First-principles data

HSE06 hybrid DFT gives trigonal Al8CuRuW2 (space group P312) a density of states within about 0.4 eV of the Fermi level of 0.475 states/eV per atom. HSE03 predicts that tetragonal Hf3Si2 (space group P4/mbm) (-2% biaxial strain in the (110) plane) has a volume of 18 Å³ per atom. DFT (PBEsol) gives monoclinic ordered AgCdI2.5Cl0.5 (space group Cm) a highest zone-centre vibration of the computed cell of 178.2 cm⁻¹. HSE06 hybrid DFT gives tetragonal ordered MgSi0.5Ge0.5As2 (space group I-4) a highest zone-centre vibration of the computed cell of 392.9 cm⁻¹ and an energy of mixing from MgSiAs2 and MgGeAs2 in the I-42d structure of -0.222 meV/atom. DFT (PBEsol) gives rhombohedral AsHgP (space group R3m) a lowest optical phonon at the zone centre (negative if imaginary) of 19.69 cm⁻¹. MS0 predicts that trigonal As2BaO8Zr (space group P-3) has a formation energy of -2.4 eV per atom. BEEF-vdW predicts that AlFBrI (space group R3m) (remark: doubtful) has a hole mass (harmonic mean over directions) of 0.532 m_e. r2SCAN meta-GGA gives rhombohedral AlAsTeZn (space group R3m) a density of 4.799 g/cm³, a mean distance to the nearest neighbour of 2.491 Å, a lattice constant a of 4.144 Å, a lattice constant c of 20.58 Å and a mean distance from the As site to its 4 nearest neighbours of 2.479 Å. DFT-LDA predicts that rhombohedral Be3Hg2S3Te2 (space group R3m) has a density of states within about 0.2 eV of the Fermi level of 0.102 states/eV per atom. r2SCAN meta-GGA predicts that monoclinic Cl4CsK2Tl (space group P2/m) (+2.4% biaxial strain in the (001) plane, other dimensions held) has a calculated band gap of 4.5 eV. HSE06+D3(BJ) gives trigonal ordered Ga0.875Al0.125S (space group P3m1) (+1% uniaxial strain along [11-20]) a volume of 21 Å³ per atom. SOGGA predicts that orthorhombic ordered Ga0.75Al0.25Sb (space group Amm2) (+2.4% uniaxial strain along [001]) (remark: without LO-TO splitting) has a highest zone-center phonon frequency of 324 cm⁻¹. optPBE-vdW gives trigonal Pt3S6Se2Sn (space group P3m1) a formation energy of -0.4 eV per atom. DSH gives Sr2CdO3 (space group Imm2) (+2.4% biaxial strain in the (001) plane) a calculated smallest direct gap of 4.085 eV. r2SCAN meta-GGA gives Ba2BiSbO2Te3 (space group Cm) a formation energy of -1.5 eV per atom. MACE-MPA-0 (machine-learned potential) predicts that rhombohedral AlO2Pd (space group R-3m) has a volume of 11 Å³ per atom. HISS+SOC gives BeIn2SnAs2P2 (space group C2) (at 3 GPa) a calculated smallest direct gap of 1.801 eV. HSE06 hybrid DFT predicts that tetragonal NNi2Si2Sr (space group I4/mmm) (+3% uniaxial strain along [100], other dimensions held) has a calculated band gap of 0.0 eV. DFT (PBEsol) gives B7NP6 (space group R3) a formation energy of -0.4 eV per atom. HSE06 hybrid DFT predicts that rhombohedral ordered Cd0.2Zn0.8S0.6Te0.4 (space group R3m) (at 4 GPa) has a lowest optical phonon at the zone centre (negative if imaginary) of 25.63 cm⁻¹. HSE06 hybrid DFT predicts that trigonal Hg3Mg3Se5Te (space group P3m1) has a formation energy of -0.8 eV per atom. HSE06 hybrid DFT gives orthorhombic ordered Ba0.5Sr0.5Ag2GeSi (space group Amm2) (+1.5% biaxial strain in the (001) plane) a calculated band gap of 0.0 eV. r2SCAN-L gives Ba2LuFeO6 (space group Fm-3m) (remark: not the ground state) a volume of 13 Å³ per atom. r2SCAN meta-GGA predicts that epsilon-Bi2O3 (space group Pccn) has a volume of 18 Å³ per atom. When it is measured, the volume is 17.62 Å³/atom (293 K, diffraction). r2SCAN meta-GGA gives triclinic Al2BeSeTe3 (space group P1) a mean electronic relative permittivity of 6.770 and a long-wavelength refractive index (mean over directions) of 2.602. HSE06 hybrid DFT predicts that BaO3 (space group Aea2) (at 5 GPa) (remark: without LO-TO splitting) has a highest zone-center phonon frequency of 987 cm⁻¹. DFT (PBEsol) gives CsO2Cl (space group C2/c) a calculated smallest direct gap of 2.908 eV. DFT (PBEsol) gives tetragonal AlCa2N4 (space group I4/mmm) (remark: without LO-TO splitting) a highest zone-center phonon frequency of 818 cm⁻¹. LDA+SOC gives cubic GeW (space group P2_13) (-4.5% uniaxial strain along [111], other dimensions held) a density of states within about 0.2 eV of the Fermi level of 0.588 states/eV per atom. r2SCANh predicts that polar orthorhombic HfO2 (space group Pca2_1) has a calculated band gap of 5.8 eV. As measured, HfO2 (phase not stated) has a band gap of 5.8 eV (approximate). HSE12 gives rhombohedral ordered SnS0.2Se0.6Te0.2 (space group R3m) a calculated band gap of 0.4 eV. HSE06 hybrid DFT gives SrCaBr2 (space group R-3m) (+3% uniaxial strain along [1-100], other dimensions held) a lowest optical phonon at the zone centre (negative if imaginary) of 25.80 cm⁻¹.